Calculated properties

* GaAlO3 (R-3, rhombohedral), silicon replacing gallium, 1/8 substitution: DFT-PBE substitution energy 0.94 eV
* In3AlGa2S3Se3 (Cm, monoclinic): PET-OMat-S+D3(BJ) (machine-learned potential) energy of formation -0.58 eV per atom
* α-Ge3N4, neutral nitrogen vacancy defect (site 4 of 4), 28-atom supercell: DFT (r2SCAN) mean outward shift of the defect site's first shell of neighbours -0.083 Å, largest shift of a host atom 0.083 Å
* Hg3SI (Pm-3m): DFT-PBE energy of formation 0.01 eV per atom
* marcasite FeTe2 (Pnnm), (010) surface, 12.3 Å film: DFT (r2SCAN) (remark: doubtful) work function 4.84 eV
* ordered In0.5Al0.5As0.5Sb0.5 (P3m1, trigonal), neutral indium vacancy defect (next to 4 As), 36-atom supercell: HSEsol (remark: doubtful) net spin moment of the cell 1 μB
* ferrite (Fe), (110) facet, 12.0 Å thick film: DFT-PBE surface energy 2.45 J/m² [measured: Fe (Im-3m): mean surface energy 2.475 J/m² (extrapolated to 0 K, from the liquid's surface tension)]
* O3-NaTiO2, hafnium replacing titanium, with 14.3% hafnium: DFT-PBEsol density of states within about 0.4 eV of the Fermi level 0.427 states/eV per atom
* fully lithiated graphite (LiC6), (10-10) facet, 11.2 Å thick film: DFT (r2SCAN) (remark: doubtful: it includes the strain energy of another functional's geometry) surface energy 4.07 J/m²
* ScBi2AlO6 (R-3, rhombohedral), lead replacing bismuth, 1/8 substitution: DFT-PBE net spin moment of the cell 0.999 μB, largest spin moment on one atom 0.262 μB
* ordered Ga0.5Al0.5P (R3m, rhombohedral): DFT-PBE (remark: doubtful: it includes the strain energy of another functional's geometry) energy of formation -0.55 eV per atom
* ordered Zr0.5Ti0.5Si2 (010) surface (Amm2, orthorhombic), 3.6 Å thick film: DFT (LDA) density of states within about 0.2 eV of the Fermi level 0.959 states/eV per atom
* InGa2P3 (100) surface (I-4m2, tetragonal), 3.9 Å thick film: DFT-PBEsol surface energy 0.63 J/m²
* ordered In0.75Al0.25P (11-20) surface (P3m1, trigonal), 10.2 Å thick film: DFT-PBEsol surface energy 0.64 J/m²
* HfZrSe2Te2 (Pm), sheet, 2 layers: DFT (LDA) density of states within about 0.2 eV of the Fermi level 0.220 states/eV per atom
* Sn3TiS4Se4 (P3m1, trigonal), scandium replacing tin (site 3 of 3), 1/12 substitution: DFT (LDA) (remark: doubtful) net spin moment of the cell 0.281 μB, largest spin moment on one atom 0.017 μB
* D022 TiAl3 (I4/mmm), (100) surface, 11.5 Å film: DFT-PBE work function 4.34 eV
* ordered MoSe0.5S1.5 (Cm, monoclinic), freestanding sheet, 1L: r2SCAN+rVV10 (remark: doubtful) ionization potential 5.75 eV
* Co3Ir (P6_3/mmc, hexagonal), copper replacing iridium, 1/6 substitution: DFT-PBE density of states within about 0.4 eV of the Fermi level 1.266 states/eV per atom, spin polarisation near the Fermi level -17.58 %, net spin moment of the cell 30.22 μB, largest spin moment on one atom 1.604 μB
* Fe3Al (Fm-3m), Ni substituting for Fe (next to 8 Fe), 1 in 24: DFT-PBE density of states within about 0.4 eV of the Fermi level 0.996 states/eV per atom, spin polarisation near the Fermi level -41.32 %, net spin moment of the cell 45.9 μB, largest spin moment on one atom 2.368 μB
* Si10C8SnGe (P1): TPSS (remark: doubtful: it includes the strain energy of another functional's geometry) energy of formation 0.16 eV per atom
* In4GaAlN6 (P3m1, trigonal), neutral indium vacancy defect (site 3 of 4), pure-element reservoirs, 36-atom supercell: DFT-PBE (remark: doubtful: it includes the strain energy of another functional's geometry) defect formation energy 5.39 eV
* Al5In3Ga4As12 (P1, triclinic): DFT (r2SCAN) (remark: doubtful: it includes the strain energy of another functional's geometry) energy of mixing from In2GaAs3 and Al2GaAs3 in the Cm structure 4.008 meV/atom
* Li2S3 (Cmc2_1, orthorhombic): DFT-PBEsol hole mass (harmonic mean over directions) 1.131 m_e